Simulation summary

formula, space group, method, remark, result, measured
Hg4SSeTe2, P3m1, DFT (r2SCAN), -, formation energy -0.19 eV/atom, -
monoclinic YLuO4, "C2/m, monoclinic", PBEsol0+SOC, doubtful: it includes the strain energy of another functional's geometry, energy of mixing from YO2 and LuO2 in the C2/m structure 1.847 meV/atom, -
Te, R-3, DFT (LDA), doubtful: it relaxed to a cell whose proportions differ from the given one's by over 8%, volume 31.5 Å³/atom, Te (P3121): volume 34.00 Å³/atom (diffraction)
tetragonal RbHI2, "I4/mcm, tetragonal", DD-r2SCANH, -, calculated smallest direct gap 6.145 eV, -
cubic aluminum niobate (AlNbO4), "F-43m, cubic", LC-ωPBE, -, calculated smallest direct gap 11.96 eV, -
trigonal ScAgS2, "P3m1, trigonal", TPSS, -, volume 21.0 Å³/atom, -
Hf2RuRh, P4/mmm, hybrid DFT (HSE06), -, calculated band gap 0.00 eV, -
tetragonal KAuSe2, "P4/mbm, tetragonal", DFT (r2SCAN), -, mean electronic relative permittivity 7.152; long-wavelength refractive index (mean over directions) 2.674, -